Computed values

## tetragonal HfGeSi2O8 [I-4m2]
SevenNet-l3i5 (machine-learned potential) results
average volume per atom: 10.4 Å^3/atom

## tetragonal BaYAs [I4/mmm]
DFT (PBE) results
average volume per atom: 28.7 Å^3/atom

## cubic wolfram [Im-3m]
AM05 results
average volume per atom: 15.6 Å^3/atom
measured: volume = 15.85 Å³/atom (298 K, diffraction)

## tetragonal MgPbO2 [P4mm]
r2SCAN+rVV10 results
average volume per atom: 17.4 Å^3/atom

## monoclinic In2AlGaSb4 [Pm]
DFT-LDA results
average volume per atom: 30.8 Å^3/atom

## η-AuSn4 [Ccce]
DFT (PBE) results
average volume per atom: 26.4 Å^3/atom
measured: AuSn4 (Aea2): volume = 24.84 Å³/atom (diffraction)

## trigonal ordered InTe0.5Se0.5 [P3m1]
rev-vdW-DF2 results
average volume per atom: 32.9 Å^3/atom

## orthorhombic TaWO4 [Pmmm]
r2SCAN meta-GGA results
average volume per atom: 11.4 Å^3/atom

## orthorhombic NaMnFeAs2 [Cmme]
SevenNet-0 (machine-learned potential) results
average volume per atom: 18.2 Å^3/atom

## monoclinic ordered AlP0.25As0.75 [Cm]
r2SCAN meta-GGA results
average volume per atom: 22.2 Å^3/atom

## rhombohedral NaInS2 [R-3m]
DFT (PBEsol) results
average volume per atom: 20.7 Å^3/atom
measured: volume = 20.76 Å³/atom (diffraction)

## trigonal InAlAsSb [P3m1]
DFT (PBE) results
average volume per atom: 29.8 Å^3/atom

## hexagonal CoAg [P-6m2]
DFT (PBEsol) results
average volume per atom: 13.8 Å^3/atom

## monoclinic ordered Ge0.75Si0.25 [Cm]
SevenNet-l3i5 (machine-learned potential) results
average volume per atom: 22.8 Å^3/atom

## AlGa3Sb4 [P-43m]
DFT (PBE) results
average volume per atom: 30.1 Å^3/atom

## rhombohedral RhCo [R-3m]
DFT (PBE) results
average volume per atom: 12.9 Å^3/atom